Simulation summary

| Compound | Symmetry | System | Method | Remark | Result | experimental value |
|---|---|---|---|---|---|---|
| CdSbO₂I | P2₁/m, monoclinic | - | AM05 | without LO-TO splitting | ω_max(Γ) 537 cm-1 | - |
| ZrCoNi4 | F-43m | at 2.5 GPa | HSE06 | - | volume per atom 12.4 Å3/atom | - |
| MnInSn | I4mm | - | GGA-PBEsol | - | theoretical bandgap 0.00 eV | - |
| BaSrLa₄Mg₂O₁₀ | I422, tetragonal | - | HISS | - | theoretical bandgap 5.80 eV | - |
| PtPbAsO₆ | P312, trigonal | - | HSE03 | - | lowest optical phonon frequency at Γ (imaginary shown as negative) 102.9 cm-1 | - |
| ScInSe2 | P63/mmc | +1% biaxial strain in the (0001) plane | HSE06 | - | volume per atom 25.9 Å3/atom | - |
| B2 ruthenium monoaluminide | Pm3̄m, cubic | - | r²SCAN | - | electronic DOS in a window of about ±0.2 eV centered on the Fermi energy 0.761 states/eV per atom; ⟨v_F⟩ 5.813 10⁵ m/s | - |
| MoN2 | P63/mmc | - | GGA-PBEsol | - | volume per atom 9.3 Å3/atom | - |
| zincblende gallium(III) arsenide | - | - | r²SCAN | - | volume per atom 22.7 Å3/atom | volume = 22.59 Å³/atom (diffraction) |
| Ca4TiSiO8 | Cmmm | - | HSE06 | - | Ti–neighbour distance averaged over the 6 closest atoms 1.925 Å | - |
| W₂Co₃Cu | R3̄m, rhombohedral | - | AM05 | - | magnetization M 0.21 Bohr magnetons per atom | - |
| C₂HgN₂ | I4̄2d, tetragonal | at 0.5 GPa | PET-OMAD-S+D3(BJ) (machine-learned potential) | - | lowest optical phonon frequency at Γ (imaginary shown as negative) 35.46 cm-1 | - |